With r²SCAN+U, we obtain for CrVBr6 [Fdd2, no. 43] a calculated E_gap of 1.15 eV.

Calculations on MgAl2S4 (magnesium thioaluminate) [R3m, no. 160] with DD-r²SCANH yield a calculated E_gap of 1.74 eV. In the lab, MgAl2S4 (Pnma) shows a band gap of 4.33 eV (single crystal, 13 K, optical absorption).

With HSE06 hybrid DFT, we obtain for LiPO2F2 (LiDFP) [Cmcm, no. 63] a calculated E_gap of 7.84 eV.

With DD-RSH-CAM with spin-orbit coupling, we obtain for chalcopyrite ZnSiP2 [I-42d] a calculated E_gap of 2.02 eV. Measurements on it find a band gap of 2.15 eV (chalcopyrite, single crystal, 77 K, pseudodirect, lowest of three valence bands, polarized optical absorption).